Simulation summary

Within MS2, TiSSe (P3m1) is found to have a mean density of states in a window of roughly ±0.2 eV centred on EF of 0.181 states/eV per atom. Within GGA-PBEsol, a neutral vacant silver site (VAg) in Fe3Ag (Pm-3m) (iron-rich, 32 atoms/cell) is found to have a ΔEf of 3.06 eV. a (0 0 1)-oriented B27 titanium monosilicide surface (film thickness 5.0 Å) was studied in GGA-PBE (remark: doubtful: it includes the strain energy of another functional's geometry), where its surface energy equals 2.37 J m⁻². Within r²SCAN, ordered Zr0.5Ti0.5Si2 (F222) is found to have a mean density of states in a window of roughly ±0.2 eV centred on EF of 0.329 states/eV per atom. Within GGA-PBE, a (1 0 0)-oriented ε-Au3In surface (film thickness 9.4 Å) is found to have a work function Φ of 4.69 eV. Within rev-vdW-DF2, a (11-20)-oriented rhombohedral aluminum carbide surface (R-3m) (film thickness 5.0 Å) is found to have an E_vac − E_CBM of 4.57 eV. a (1 1 0)-oriented chalcopyrite copper gallium diselenide surface (film thickness 6.0 Å) was studied in LDA, where its ionization potential equals 5.59 eV. a (0001)-oriented trigonal tellurium surface (film thickness 11.9 Å) was studied in WC, where its computed VBM–CBM gap equals 0.27 eV. Experimentally, bulk Te (P3121) has a band gap of 0.33 eV. a (0001)-oriented potassium phosphide surface (P63/mmc) (film thickness 14.6 Å) was studied in PBE0@PBE, where its computed direct band gap equals 1.756 eV. The (11-20) surface of Ag2CuAl (P3m1) (5.7 Å film) was studied in GGA-PBEsol (remark: doubtful), where its mean density of states in a window of roughly ±0.2 eV centred on EF equals 0.398 states/eV per atom. A neutral hydrogen interstitial (H_i) in CuAu-type NiPt (simulation box of 32 atoms) was studied in r²SCAN, where its mean density of states in a window of roughly ±0.4 eV centred on EF equals 1.005 states/eV per atom, its spin polarization near the Fermi level equals -61.97 %, its total spin moment per cell equals 20.42 Bohr magnetons and its largest local magnetic moment (spin contribution) equals 0.992 Bohr magnetons. a (0 1 0)-oriented ordered GeS0.4Te0.6 surface (Cm) (film thickness 8.0 Å) was studied in GGA-PBEsol, where its E_vac − E_CBM equals 4.11 eV. Within GGA-PBE, the (010) surface of Fe2CoNi (Cm) (5.0 Å film) is found to have an average nearest-neighbor distance of 2.405 Å, an extent of the slab's atomic coordinates along the surface normal of 3.679 Å and a shortest interatomic distance of 2.379 Å. A neutral vacant germanium site (VGe) (site 1 of 2) in GeSi2N4 (Pm) (simulation box of 42 atoms) was studied in RPBE+D3 (remark: doubtful: the moment doesn't fit the electron count, so bands are partly filled on this k-mesh), where its total spin moment per cell equals 3.84 Bohr magnetons and its largest local magnetic moment (spin contribution) equals 0.726 Bohr magnetons. Within SevenNet-l3i5 (machine-learned potential), Zn4SSeTe2 (P3m1) is found to have an elastic tensor component C44 of 17.13 GPa, a Poisson's ratio (Voigt–Reuss–Hill average) of 0.336, a longitudinal sound velocity vl (polycrystalline) of 3.831 km s⁻¹, a speed of sound (shear waves, polycrystal) of 1.906 km s⁻¹ and a θD from the mean sound velocity of 215.4 K. The (11-20) surface of TaP (P-6m2) (8.2 Å film) was studied in GGA-PBEsol, where its average nearest-neighbor distance equals 2.478 Å, its extent of the slab's atomic coordinates along the surface normal equals 6.690 Å and its shortest interatomic distance equals 2.450 Å. Within GGA-PBE, hafnium at the tantalum position (HfTa) (site 2 of 2) in TiTa3C4 (Pmmm) (1 of 12 replaced) is found to have a substitutional energy of -0.63 eV. a (0001)-oriented corundum-type gallium oxide surface (film thickness 6.8 Å) was studied in PET-MAD-S 1.6 (machine-learned potential), where its surface energy equals 1.13 J m⁻². A 2D sheet of ordered Sb2Se2.5S0.5 (Pmn21) (2 layers thick) was studied in LAK, where its E_vac − E_CBM equals 3.95 eV. Within r²SCAN, bismuth at the silicon position (BiSi) in zinc-blende silicon carbide (1 of 16 replaced) (remark: doubtful: it includes the strain energy of another functional's geometry) is found to have a substitutional energy of 6.33 eV. Within PBE0@PBE, a (0001)-oriented alpha-quartz beryllium fluoride surface (P3121) (film thickness 8.7 Å) is found to have a computed VBM–CBM gap of 10.23 eV. CsYHgS3 (Cmcm) was studied in vdW-DF-cx, where its ΔEf equals -1.63 eV per atom. Within PBE+D3(BJ), a 2D sheet of InBiPCl (R3m) (3 layers thick) is found to have an average nearest-neighbor distance of 2.799 Å, a vertical height h between the lowest and highest atoms of 20.21 Å and an avg. interlayer spacing of 7.647 Å. Within SevenNet-0+D3(BJ) (machine-learned potential), rutile GeO2 (P42/mnm) is found to have a ΔEf of -1.76 eV per atom. Experimentally, GeO2 (P42/mnm) has a formation enthalpy of -580.1 kJ/mol (298.15 K). a (0 1 0)-oriented TiW7 surface (Cmmm) (film thickness 4.5 Å) was studied in r²SCAN, where its average nearest-neighbor distance equals 2.598 Å, its extent of the slab's atomic coordinates along the surface normal equals 2.308 Å and its shortest interatomic distance equals 2.506 Å. Within r²SCAN, the (001) surface of rutile-type CaBr2 (P42/mnm) (11.0 Å film) is found to have a computed VBM–CBM gap of 4.94 eV. A sheet of 1T-HfS2 (P-3m1) (1 layer) was studied in HSE06@PBE, where its computed VBM–CBM gap equals 2.23 eV. Measurements on bulk HfS2 (1T octahedral layered, P-3m1) find a band gap of 1.96 eV. Within GGA-PBE, a neutral vacant oxygen site (VO) (next to 2 Ti) in barium titanate (Pm) (simulation box of 30 atoms) is found to have an average outward displacement of the defect's nearest neighbors of 0.111 Å and a maximum change in position of a host atom of 0.120 Å. Bismuth at the phosphorus position (BiP) in Ba3Zn3P2TeO14 (P321) (1 of 4 replaced) was studied in GGA-PBE, where its length of lattice vector a equals 8.731 Å, its lattice constant c equals 5.397 Å, its average distance from the dopant site to its 4 nearest neighbors equals 2.014 Å and its relative change in volume per atom equals 3.346 %. Within GGA-PBEsol, a (10-10)-oriented Ga3AlIn2N6 surface (P31m) (film thickness 4.9 Å) is found to have an E_vac − E_CBM of 4.45 eV. ordered AuBr0.75Cl0.25 (Imm2) was studied in GGA-PBE, where its directional harmonic mean hole mass ⟨1/mh*⟩⁻¹ equals 0.698 m_e and its formation energy referenced to the I41/amd phases of AuCl and AuBr equals 0.456 meV per atom. Within r²SCAN, the (010) surface of SiGe2N4 (P21/m) (7.6 Å film) is found to have an E_vac − E_CBM of 4.75 eV.